r2SCAN run on Ga4AlP5 (R3m) finished: average volume per atom = 20.3 Å³/atom
r2SCAN run on NbWCu2Al4 (C222), C222 order finished: average volume per atom = 14.6 Å³/atom
HSE06 run on monoclinic CaCuSbTe3 (P2_1/m) finished: average volume per atom = 29.5 Å³/atom
HSE06 run on hexagonal Na3LiGa4C4 (P-6m2) finished: average volume per atom = 14.8 Å³/atom
vdW-DF-cx run on cubic SrMgYTaO6 (F-43m) finished: average volume per atom = 12.3 Å³/atom
EAM (force field) run on rhombohedral Ag3Cu3Al (R3m) finished: average volume per atom = 15.1 Å³/atom
LDA run on hexagonal N (P6_3/mmc), (0001)-plane biaxial strain: -1% finished: average volume per atom = 17.3 Å³/atom
rev-vdW-DF2 run on monoclinic Mo2ReS4Se2 (Cm), (001)-plane biaxial strain: -1.5% finished: average volume per atom = 18.1 Å³/atom
r2SCAN run on tetragonal CrN (I4/mmm) finished: average volume per atom = 9.0 Å³/atom; vs experiment: CrN (Fm-3m): volume = 8.92 Å³/atom (diffraction)
PET-OMat-S (machine-learned potential) run on monoclinic Ta2Ru (C2/m), under uniaxial strain of -1.2% in the [100] direction finished: average volume per atom = 16.8 Å³/atom
PET-OMat-S (machine-learned potential) run on orthorhombic In6AsSb5 (Pmmm) finished: average volume per atom = 27.1 Å³/atom
r2SCAN+D3(BJ) run on orthorhombic Cl (Cmce) finished: average volume per atom = 26.0 Å³/atom; vs experiment: volume = 29.05 Å³/atom (diffraction)
MACE-MPA-0 (machine-learned potential) run on rhombohedral Pb4GeS4Se (R3m) finished: average volume per atom = 26.4 Å³/atom
HSE06 run on rhombohedral Pb2Zn5S7 (R3m) finished: average volume per atom = 23.3 Å³/atom
rVV10 run on tetragonal AgCuSO4 (I-4) finished: average volume per atom = 13.7 Å³/atom
PET-OMat-S (machine-learned potential) run on Bi2RuTiO6 (C2/m), at 4 GPa finished: average volume per atom = 12.5 Å³/atom
PBEsol run on orthorhombic BaNiPb2 (Cmcm) finished: average volume per atom = 27.3 Å³/atom
HSE06+D3 run on monoclinic In2AlTeSe2 (Cm), (001)-plane biaxial strain: -2% finished: average volume per atom = 29.7 Å³/atom
PBEsol run on tetragonal Cu2CdHfSe4 (I-42m) finished: average volume per atom = 23.7 Å³/atom
HSEsol run on Ti2MnPt2CuAl2 (P-4m2) finished: average volume per atom = 13.6 Å³/atom
PBEsol run on CaPdPO6 (P312) finished: average volume per atom = 11.3 Å³/atom
PET-OMat-S (machine-learned potential) run on hexagonal SrAg2 (P6/mmm) finished: average volume per atom = 27.4 Å³/atom; vs experiment: SrAg2 (Imma): volume = 25.57 Å³/atom (diffraction)
rVV10 run on orthorhombic CO2 (Pbcn), (100)-plane biaxial strain: -0.75% finished: average volume per atom = 14.1 Å³/atom; vs experiment: unstrained CO2 (Pa-3): volume = 14.82 Å³/atom (150 K, diffraction)
HSE06 run on trigonal Au5Ag4Sb (P3m1), pressure: 16 GPa finished: average volume per atom = 18.3 Å³/atom